First-principles data

Q: What does RPBE give for Hg2TeSe (P-4m2)?
A: The maximum phonon frequency at Γ (simulation cell) is 136.4 1/cm.

Task: estimate the PBEsol result for a neutral N-site vacancy in wurtzite gallium(III) nitride (No. 186) (36-atom cell, Ga-rich).
Answer: formation energy 2.73 eV

Task: estimate the GFN1-xTB (tight binding) result for In4AlP3As2 (Cm).
Answer: V/N 25.6 Å^3/atom

Task: estimate the PBE result for the (110) face of monoclinic ordered Hf₀.₅Ti₀.₅Si (No. 11) (6.0 Å film).
Answer: mean nearest-neighbour distance 2.500 angstrom, geometric slab thickness excluding atomic radii 4.799 angstrom and shortest interatomic distance 2.385 angstrom

Task: estimate the PW91 result for the (110) face of chalcopyrite AGS (No. 122) (10.2 Å film) (remark: doubtful: it includes the strain energy of another functional's geometry).
Answer: specific surface energy 0.35 J/m²

Q: What does r²SCAN give for trigonal In₂GaAs₃ (No. 156)?
A: The E_f is -0.38 eV atom⁻¹.

Q: What does PBEsol give for the (112̄0) face of trigonal PbZnSSe (No. 156) (5.9 Å film) (remark: doubtful: the cells may differ in a second way, such as a distortion that only some of them made, so their differences needn't come from the stated change)?
A: The CBM depth below vacuum is 3.57 eV.

Task: estimate the PBE result for a neutral Ta vacancy in Zr2TaCo2Si3 (Cmc21) (48-atom cell, from the pure elements) (remark: doubtful: it includes the strain energy of another functional's geometry).
Answer: formation energy 3.13 eV

Q: What does r²SCAN give for a neutral N vacancy (next to 6 Mo) in VMo3N4 (P-3m1) (32-atom cell, from the pure elements)?
A: The formation energy is 1.72 eV.

Q: What does PBE give for cubic NaO₃Br (No. 198) (remark: doubtful: it includes the strain energy of another functional's geometry)?
A: The E_f is -0.53 eV atom⁻¹.
Experimentally, it has a formation enthalpy of -334.1 kJ/mol (298.15 K, National Bureau of Standards evaluation of thermochemical measurements).

Task: estimate the PBE result for an As dopant on a Ge site in hexagonal Ti₃Co₃Ge₂Si (No. 189) (25% As) (remark: doubtful).
Answer: total magnetic moment per cell 1.163 Bohr magnetons and largest atomic spin magnetic moment 0.286 Bohr magnetons

Task: estimate the PBE result for a neutral native Al interstitial in monoclinic ordered Ga₀.₄Al₀.₆Sb₀.₈As₀.₂ (No. 8) (30-atom cell, from the pure elements).
Answer: formation energy 1.52 eV

Task: estimate the r²SCAN result for an As dopant on a S site in trigonal ordered Cs₀.₅Li₁.₅S (No. 164) (1 in 12) (remark: doubtful).
Answer: cell parameter a 5.900 angstrom, lattice parameter c 6.557 angstrom and relative change in mean atomic volume 2.241 %

Task: estimate the PET-OMat-S (machine-learned potential) result for the (110) face of tetragonal AgNiCuAl (No. 99) (4.1 Å film).
Answer: specific surface energy 1.27 J/m²

Task: estimate the PBE result for the (010) face of monoclinic Ge₃Si₂C (No. 8) (3.6 Å film) (remark: doubtful: it includes the strain energy of another functional's geometry).
Answer: specific surface energy 0.74 J/m²

Q: What does LAK give for B1 scandium mononitride?
A: The calculated E_gap is 0.57 eV.
Experimentally, ScN (Fm-3m) has a band gap of 1.2 eV (rock salt, ARPES).

Task: estimate the LDA result for HfZr2Se6 (R-3).
Answer: calculated minimum direct band gap 1.007 eV

Task: estimate the WC result for the (112̄0) face of rhombohedral InGaNAs (No. 160) (5.7 Å film).
Answer: valence band maximum below the vacuum level 4.98 eV

Task: estimate the r²SCAN result for a Se dopant on a Cl site in B2 muriate of potash (1 in 16).
Answer: total magnetic moment per cell 0.995 Bohr magnetons

Task: estimate the PBEsol result for a Bi dopant on a Si site (next to 4 Si) in rhombohedral ordered Sn₀.₂₅Si₀.₇₅ (No. 160) (4.76% Bi).
Answer: calculated HOMO-LUMO energy gap ΔE_HL 0.000 eV

Task: estimate the LDA result for a two-dimensional crystal of ZnTiO₂Cl₂ (remark: doubtful).
Answer: CBM depth below vacuum 5.64 eV

Task: estimate the LDA result for tetragonal Ca₂NbTiO₆ (No. 123).
Answer: density of states N(E) averaged over approximately E_F ± 0.4 eV 0.200 states/eV per atom

Task: estimate the PBE result for a neutral C-site vacancy (site 1 of 2) in hexagonal tantalum monocarbide (TaC) (No. 186) (32-atom cell, Ta-rich).
Answer: formation energy 1.21 eV

Task: estimate the SevenNet-l3i5 (machine-learned potential) result for monoclinic ordered NaTa₀.₅Nb₀.₅O₃ (No. 5).
Answer: V/N 14.1 Å^3/atom

Q: What does HSE06@PBE give for the (100) face of tetragonal ordered Zr₀.₅Hf₀.₅O₂ (No. 119) (6.0 Å film)?
A: The calculated minimum direct band gap is 5.810 eV.

Q: What does PBEsol give for an I dopant on a Se site in a sheet of ordered AlSe₀.₅S₀.₅ (1 in 9)?
A: The cell parameter a is 3.632 angstrom, the separation of the outermost nuclei along the surface normal is 4.974 angstrom, the average of the 3 shortest interatomic distances from the doping site is 2.758 angstrom and the ΔA_atom/A_atom is 0.173 %.

Q: What does optB88-vdW give for a two-dimensional crystal of rhombohedral SnSb₂Te₄ (No. 166) (1 layer)?
A: The energy of cleavage is 0.38 J/m².

Task: estimate the PBEsol+D3(BJ) result for rhombohedral BiSbSeTe₂ (No. 160) (remark: doubtful: the gap is so narrow that the bands may be crossed or inverted).
Answer: calculated minimum direct band gap 0.062 eV

Task: estimate the PBEsol result for the (010) surface of ScZrGa2Ge2 (Amm2) (7.7 Å film).
Answer: specific surface energy 1.36 J/m²

Task: estimate the PET-OMat-S (machine-learned potential) result for tetragonal Co₂HfSi₂ (No. 139).
Answer: V/N 13.4 Å^3/atom

Task: estimate the PBEsol result for SiGeO4 (C2221).
Answer: bulk elastic modulus 17 GPa

Task: estimate the PBE result for the (111) surface of VPt3 (Pm-3m) (13.6 Å film).
Answer: specific surface energy 1.70 J/m²